monoclinic europium oxysulfate (space group C2/c, #15) by r2SCAN -> calculated bandgap 0.00 eV
Cu₂FeO₂(BO₃) ludwigite by HSE06 -> calculated bandgap 3.16 eV
monoclinic FrCoP (space group C2/m, #12) by HSE06 -> calculated bandgap 0.00 eV
ZnMnSnF6 (space group P-31c) by HSE06 -> calculated bandgap 4.10 eV
orthorhombic BaYZn₃CoO₇ (space group Cmc2₁, #36) by HSE06 -> calculated bandgap 2.88 eV
cubic Np₃Se₄ (space group I4̄3d, #220) by r2SCAN -> calculated bandgap 0.00 eV
Cs2TeI4Br2 (space group I4/mmm) by r2SCAN+rVV10 -> calculated bandgap 1.52 eV
hexagonal PrTbH₂Cl₄ (space group P6̄m2, #187) by HSE06 (remark: 4f levels left out) -> calculated bandgap 5.09 eV
hexagonal ScZrCu₄Ga₂ (space group P6̄m2, #187) by r2SCAN -> calculated bandgap 0.00 eV
rhombohedral ordered Rb₀.₅K₀.₅SnBr₃ (space group R3, #146) by HSE06 -> calculated bandgap 2.76 eV
monoclinic Li₆CoV(CO₃)₂(PO₄)₂ (space group Pm, #6) by r2SCAN+U -> calculated bandgap 1.38 eV
orthorhombic disilver sulfate (space group Fddd, #70) by r2SCAN -> calculated bandgap 1.69 eV [measured: band gap = 3.86 eV (orthorhombic, powder, 300 K, UV-vis-NIR diffuse reflectance)]
CrAmI6 (space group C2/m) by r2SCAN+U+rVV10 -> calculated bandgap 0.00 eV
tetragonal K₂SrGeO₄ (space group I4̄, #82) by HSE06 -> calculated bandgap 4.72 eV
monoclinic HgB₁₂H₁₂ (space group C2/c, #15) by HSE06 -> calculated bandgap 3.56 eV
rhombohedral Sr₂Ni₅Cu₁₂ (space group R3̄m, #166) by r2SCAN -> calculated bandgap 0.00 eV